* O2 Te1 [C2], (100) in-plane biaxial strain of +1.5%: DFT (r2SCAN) frequency of the lowest Γ-point optical mode (negative values denote imaginary frequencies) 98.86 cm-1, mean electronic dielectric constant ε∞ 4.469, long-wavelength index of refraction (isotropic average) 2.114 [measured: unstrained O2 Te1 (alpha, tetragonal paratellurite, P41212): electronic permittivity 5.38 (single crystal, along c, 300 K, FT-IR reflectance); unstrained O2 Te1 (phase not stated): refractive index 2.26 (at 633 nm, circularly polarised light)]
* CuAu-type CuInS2, (110) in-plane biaxial strain of -1.5%: DFT-PBEsol frequency of the lowest Γ-point optical mode (negative values denote imaginary frequencies) 61.10 cm-1
* PtVTe3S [P3m1]: rVV10 frequency of the lowest Γ-point optical mode (negative values denote imaginary frequencies) 30.45 cm-1
* Al1 Au1 O1 Se1 [Cmme]: MACE-MPA-0 (machine-learned potential) frequency of the lowest Γ-point optical mode (negative values denote imaginary frequencies) -102.3 cm-1